First-principles data

Ga2AsSb in P3m1, (11-20) surface, 6.3 Å film by GGA-PBE -> ionization energy 5.00 eV
tantalum arsenide in No. 109 by PET-OMat-S+D3(BJ) (machine-learned potential) -> volume 17.1 Å³/atom
behierite (BTaO4) by GGA-PBEsol -> energy of formation -2.83 eV/atom
RuCoGa2 in No. 123 by r²SCAN -> density of states at the Fermi level 0.433 states/eV per atom, mean Fermi velocity 4.674 10⁵ m/s
CdZn5S3Se3 in Cm by GLLB-SC -> hole mass (harmonic mean over directions) 0.437 m_e
Ba3SrSn4O12 in P-42m by PW91 -> mean electron mass 0.26 m_e
Pb3ZrTi2O9 in Pmm2, neutral O vacancy (site 5 of 6), 30-atom cell, from the pure elements by SevenNet-0 (machine-learned potential) -> defect formation energy 5.37 eV
CdBeSeTe in No. 156, antimony on the tellurium site, 1 out of 9 by GGA-PBE -> lattice constant a 4.150 Å, lattice constant c 6.964 Å, mean distance from the doped site to its 4 nearest neighbours 2.562 Å, change in volume per atom -0.283 %
(11-20)-oriented GaBP2 surface in No. 160, 5.2 Å thick by GGA-PBE -> work function 4.95 eV
Nb4CN3 in No. 8, neutral nitrogen vacancy (site 3 of 3), calculated in a cell of 24 atoms by GGA-PBE -> mean outward shift of the defect site's first shell of neighbours 0.032 Å, largest shift of a host atom 0.040 Å
ordered Sn0.5Si0.5C in No. 156, indium on the tin site (site 2 of 3), 1 out of 9 by SevenNet-0 (machine-learned potential) -> substitution energy 0.81 eV
antifluorite Na2Se in Fm-3m by GGA-PBE -> volume 26.8 Å³/atom; vs experiment: volume 26.31 Å³/atom (diffraction)
SrCu2As2 in I4/mmm, (101) surface, 3.9 Å film by r²SCAN -> density of states within about 0.2 eV of the Fermi level 0.310 states/eV per atom
Sb4Se3Te3 in Pm by DFT-LDA (remark: doubtful: the gap is so narrow that the bands may be inverted) -> hole mass (harmonic mean over directions) 0.470 m_e
cubic zinc sulfide, neutral zinc interstitial, in the zinc-rich limit, using a cell of 32 atoms by PET-OMat-S (machine-learned potential) -> defect formation energy 3.63 eV
Zr2TiN3 in I4/mmm, neutral Zr vacancy, 30-atom cell, from the pure elements by r²SCAN -> defect formation energy 2.70 eV